First-principles data

1. Pd<sub>3</sub>In [Pm-3m, #221]: the RPA on formation and cohesion (on PBEsol's orbitals) (remark: from fcc In) formation energy by the RPA -0.49 eV per atom [measured: Pd3In (I4/mmm): formation enthalpy -212.6 kJ/mol (powder, 320 K, liquid-tin solution calorimetry)]
2. ZrAl [P4/mmm, #123]: the RPA on formation and cohesion (on PBEsol's orbitals) (remark: from hcp Zr) formation energy by the RPA -0.47 eV per atom [measured: ZrAl (Cmcm): formation enthalpy -85 kJ/mol]
3. Li<sub>3</sub>Sn [R-3m, #166]: the RPA on formation and cohesion (on PBEsol's orbitals) (remark: from white Sn) formation energy by the RPA -0.44 eV per atom
4. LiPtAl<sub>2</sub> [Fm-3m, #225]: the RPA on formation and cohesion (on PBEsol's orbitals) formation energy by the RPA -0.85 eV per atom
5. ScNiSi [Pnma]: the RPA on formation and cohesion (on PBEsol's orbitals) formation energy by the RPA -0.87 eV per atom
6. SrTl<sub>2</sub> [P6<sub>3</sub>/mmc, #194]: the RPA on formation and cohesion (on PBEsol's orbitals) formation energy by the RPA -0.36 eV per atom, cohesive energy by the RPA 2.29 eV per atom
7. Ba3Y4O9 [R32]: the RPA on formation and cohesion (on PBEsol's orbitals) formation energy by the RPA -3.45 eV per atom, cohesive energy by the RPA 6.14 eV per atom
8. K2PtCl6-type rubidium hexachlorotellurate: the RPA on formation and cohesion (on PBEsol's orbitals) formation energy by the RPA -1.41 eV per atom, cohesive energy by the RPA 2.52 eV per atom [measured: formation enthalpy -1.425 eV/atom (single crystal, 298 K)]
9. Li<sub>3</sub>NiCu<sub>5</sub>Ge<sub>3</sub> [P4/nmm, #129]: the RPA on formation and cohesion (on PBEsol's orbitals) formation energy by the RPA -0.22 eV per atom
10. ScHS [P-6m2]: the RPA on formation and cohesion (on PBE's orbitals) formation energy by the RPA -1.53 eV per atom, cohesive energy by the RPA 4.43 eV per atom
11. NiCuAl<sub>2</sub> [Fm-3m, #225]: the RPA on formation and cohesion (on PBEsol's orbitals) formation energy by the RPA -0.42 eV per atom
12. BaPtSn<sub>3</sub> [I4mm, #107]: the RPA on formation and cohesion (on PBEsol's orbitals) (remark: from white Sn) formation energy by the RPA -0.76 eV per atom
13. Cu3Au-type Ni<sub>3</sub>Sn: the RPA on formation and cohesion (on PBEsol's orbitals) (remark: from white Sn) formation energy by the RPA -0.22 eV per atom [measured: Ni3Sn (P63/mmc): formation enthalpy -0.243 eV per atom]
14. orthorhombic perovskite strontium zirconate [Pnma, #62]: the RPA on formation and cohesion (on PBEsol's orbitals) (remark: from hcp Zr) formation energy by the RPA -3.53 eV per atom [measured: formation enthalpy -3.665 eV/atom (298 K)]
15. LaPt4Cd [F-43m]: the RPA on formation and cohesion (on PBEsol's orbitals) formation energy by the RPA -0.85 eV per atom
16. Heusler YPd<sub>2</sub>Sn: the RPA on formation and cohesion (on PBEsol's orbitals) (remark: from white Sn) formation energy by the RPA -0.96 eV per atom
17. B2 nickel monoaluminide [Pm-3m, #221]: the RPA on formation and cohesion (on PBEsol's orbitals) formation energy by the RPA -0.60 eV per atom [measured: formation enthalpy -120 kJ/mol, or -0.64 eV/atom (thermochemical measurement)]
18. barium dititanate [C2, #5]: the RPA on formation and cohesion (on PBEsol's orbitals) (remark: from hcp Ti) formation energy by the RPA -3.28 eV per atom
19. YPb [I4<sub>1</sub>/amd, #141]: the RPA on formation and cohesion (on PBEsol's orbitals) formation energy by the RPA -0.63 eV per atom, cohesive energy by the RPA 4.05 eV per atom
20. antiperovskite Ca<sub>3</sub>SbN: the RPA on formation and cohesion (on PBE's orbitals) formation energy by the RPA -1.19 eV per atom, cohesive energy by the RPA 3.60 eV per atom
21. Nowotny–Juza lithium zinc nitride: the RPA on formation and cohesion (on PBEsol's orbitals) formation energy by the RPA -0.36 eV per atom, cohesive energy by the RPA 2.81 eV per atom [measured: formation enthalpy -137 kJ/mol, or -0.475 eV/atom (powder, high-temperature oxide melt drop solution calorimetry)]
22. Heusler MgNi<sub>2</sub>In [Fm-3m, #225]: the RPA on formation and cohesion (on PBEsol's orbitals) (remark: from fcc In) formation energy by the RPA -0.22 eV per atom
23. Mg<sub>2</sub>Ru<sub>5</sub>Sn<sub>2</sub>Sb [C2/m, #12]: the RPA on formation and cohesion (on PBEsol's orbitals) (remark: from white Sn) formation energy by the RPA -0.21 eV per atom
24. LaAuSb [P6<sub>3</sub>/mmc, #194]: the RPA on formation and cohesion (on PBEsol's orbitals) formation energy by the RPA -1.04 eV per atom
25. CaSnO3 [Pnma]: the RPA on formation and cohesion (on PBEsol's orbitals) (remark: from white Sn) formation energy by the RPA -2.49 eV per atom
26. rock-salt ScS [Fm-3m]: the RPA on formation and cohesion (on PBE's orbitals) formation energy by the RPA -2.04 eV per atom, cohesive energy by the RPA 5.22 eV per atom [measured: formation enthalpy -413 kJ/mol (NaCl type, 298 K)]
27. alpha2-trititanium aluminide: the RPA on formation and cohesion (on PBEsol's orbitals) (remark: from hcp Ti) formation energy by the RPA -0.28 eV per atom [measured: formation enthalpy -101.2 kJ/mol (from fcc Al and alpha-Ti)]
28. Pd<sub>2</sub>PtSn [P4/mmm, #123]: the RPA on formation and cohesion (on PBEsol's orbitals) (remark: from white Sn) formation energy by the RPA -0.55 eV per atom
29. NaSnP [P6<sub>3</sub>mc, #186]: the RPA on formation and cohesion (on PBEsol's orbitals) (remark: from white Sn) formation energy by the RPA -0.41 eV per atom
30. CaZn<sub>2</sub>In [Pmma, #51]: the RPA on formation and cohesion (on PBEsol's orbitals) (remark: from fcc In) formation energy by the RPA -0.29 eV per atom
31. BaSr<sub>2</sub>Sb<sub>2</sub> [P-3m1, #164]: the RPA on formation and cohesion (on PBEsol's orbitals) formation energy by the RPA -1.19 eV per atom, cohesive energy by the RPA 3.22 eV per atom
32. Ca2Sn [P-62m]: the RPA on formation and cohesion (on PBEsol's orbitals) (remark: from white Sn) formation energy by the RPA -0.67 eV per atom